* CsNaS [P63/mmc]: PET-OMAD-S (machine-learned potential) average volume per atom 31.1 Å3/atom [expt.: CsNaS (P4/nmm): volume = 30.43 Å³/atom (diffraction)]
* CoGeN2 [P63/mmc]: N12 lowest zone-centre optic mode frequency (negative when imaginary) 66.72 1/cm
* magnesium cadmium telluride (MgCdTe2) [R3m]: r2SCAN average volume per atom 34.5 Å3/atom
* ZnCuP2O7 [P1]: SevenNet-l3i5 (machine-learned potential) lowest zone-centre optic mode frequency (negative when imaginary) 76.79 1/cm
* yttrium scandium nitride (Y2Sc3N5) [C2/m]: PBEsol ΔHf -1.92 eV per atom
* Nb3MoCo2 intermetallic [Fmm2]: PET-OMat-S (machine-learned potential) (remark: without LO-TO splitting) top zone-centre optical mode 304 1/cm
* Ir4P4Te3S [R3], +3% biaxial strain in (0001), no Poisson relaxation: HSE06 lowest zone-centre optic mode frequency (negative when imaginary) 96.91 1/cm
* MoRu2 intermetallic [I4/mmm]: PET-OMat-S (machine-learned potential) ΔHf 0.10 eV per atom
* GaPbO3 [P-31m]: PBEsol ΔHf -1.31 eV per atom
* ScAlO3 [R-3c]: LDA hole effective mass (harmonic mean over directions) 0.923 m0
* LaYCdZn intermetallic [P4mm]: HSE06 Debye temperature from elastic constants 222.6 K
* indium aluminum nitride (InAlN2) [P3m1], (11-20)-plane biaxial strain: -0.5%: HSE06 theoretical smallest valence-to-conduction band gap at the same k-point 2.123 eV [expt.: Al0.5In0.5N (alloy, wurtzite, P63mc): optical gap = 2.56 eV (film, sputtered on sapphire, degenerate n-type 10^20-10^21 cm-3, Burstein-Moss shifted)]
* zirconium titanium molybdenum nitride (ZrTiMo2N2) [Pm]: HISS D(E) averaged from about 0.2 eV below to about 0.2 eV above EF 0.428 states/eV per atom
* CoRuAg [I4mm]: PBEsol+DMFT largest persistent d-electron local moment in the paramagnet 0.664 Bohr magnetons, largest equal-time local magnetic moment of any d shell 1.619 Bohr magnetons, quasi-particle mass in units of the bare band mass 1.826
* HfGaAl intermetallic [P-6m2]: r2SCAN density 8.890 g/cm^3, average distance from each atom to its closest neighbor 2.655 Å, lattice parameter along the a axis 4.334 Å, c 3.160 Å, ⟨dNN⟩ (Hf site, 14-fold coordination) 2.988 Å
* Sn2Cd4SeTe5 [P3m1]: PBEsol ΔHf -0.31 eV per atom